We ran r2SCAN on ordered Sc0.5In0.5N (space group P4/mmm) (ε = +1% along [110], all other strain components zero) (remark: without LO-TO splitting) and found that its highest-frequency Γ mode without LO–TO splitting is 524 cm^-1. We ran PBEsol on L10 PdZn (space group P4/mmm) (-0.8% uniaxial strain along [001]) and found that its cell length a is 2.861 Å, its c is 3.345 Å, its density ρ is 10.42 g/cc, its mean nearest-neighbor separation is 2.625 Å, its d_min(Pd–first shell) is 2.625 Å and its distance from Pd to its farthest first-shell neighbor is 2.861 Å. When unstrained PdZn (P4/mmm) is measured, a = 2.899, c = 3.346 Å (diffraction). We ran PBEsol on ordered RuSn0.25Si0.75 (space group R3) and found that its B0 is 208 GPa. When SrBaZr2O6 (space group P4/mmm) is calculated with rigid-ion Morse (force field), the volume per atom is 14.6 Å3/atom.